Compound; Symmetry; System; Method; Remark; Cell volume per atom [A^3/atom]; expt.
PbSiO4; F-43m; -; hybrid DFT (HSE06); -; 23.8; -
Zn2In2GaGe; P-1; P-1 order with 33% unlike pairs; DFT (r2SCAN); -; 19.9; -
C28H16N2; C2/c; -; vdW-DF3-opt2; doubtful: the cell isn't fully relaxed; 9.7; volume = 10.38 Å³/atom (190 K, diffraction)
L12-ordered CoPt3; -; -1% [001] uniaxial strain; DFT (PBEsol); -; 14.0; unstrained CoPt3 (Pm-3m): volume = 14.06 Å³/atom (diffraction)
Rb2Ge2Se5; P21/c; -; hybrid DFT (HSE06); -; 36.5; -
Na4GaCl5; C2/m; +1% biaxial strain in the (001) plane; DFT (PBEsol); -; 23.1; -
Ba1 O9 Pb2 Sc4; R-3m; -; DFT (PBEsol); -; 13.9; -
As1 Ba2 Cs2 Sb1; P4mm; -; SevenNet-0 (machine-learned potential); doubtful: it relaxed to a cell whose proportions differ from the given one's by over 8%; 49.8; -
N-Nb2O5; -; +3% equibiaxial strain in (100); hybrid DFT (HSE06); -; 14.4; unstrained Nb2O5 (C2/c): volume = 11.91 Å³/atom (diffraction)
hexagonal SrNiO3; P63/mmc; at 9 GPa; DFT (PBEsol); -; 10.9; -
Li3PSe4; I-42m; -; PET-OMAD-S (machine-learned potential); -; 22.4; -
C6H8N2O2; P21/c; -; r2SCAN+D3(BJ); -; 8.4; volume = 9.31 Å³/atom (293 K, diffraction)
HfCo2Sn; P42/mmc; no spin; DFT (PBEsol); -; 14.7; HfCo2Sn (Fm-3m): volume = 15.03 Å³/atom (diffraction)
Mg1 Ni2 Ta1; P4/mmm; -; DFT (PBEsol); -; 14.6; -
Si1 Sn1; P-3m1; +1% [11-20] uniaxial strain; DFT (r2SCAN); -; 27.3; -
Ba3 Nb2 O9 Sr1; P-3m1; -; PET-MAD-S 1.6 (machine-learned potential); -; 15.7; Ba3 Nb2 O9 Sr1 (P63/mmc): volume = 16.33 Å³/atom (diffraction)
Nb1 Pd4 Ta1; Cmmm; +1% equibiaxial strain in (001); HSEsol; -; 15.6; -
AgGa; Pm-3m; -; DFT (PBEsol); -; 16.8; volume = 15.94 Å³/atom (diffraction)
Ag5Cu3; I4mm; -; hybrid DFT (HSE06); -; 15.6; -
N; P-1; at a pressure of 1 GPa; PET-MAD-S 1.6+D3(BJ) (machine-learned potential); doubtful: it relaxed to a cell whose proportions differ from the given one's by over 8%; 18.0; -
Ir1 Li1 Si1 Zr1; F-43m; -; MACE-MPA-0 (machine-learned potential); -; 14.8; -
Ga4 Sn1 Te7; Pc; -; DFT (r2SCAN); -; 34.5; -
ScTi2Fe3; P4/mmm; -; SevenNet-l3i5 (machine-learned potential); -; 13.6; -
C16H22S8; P-1; -; r2SCAN+D3(BJ); -; 11.7; -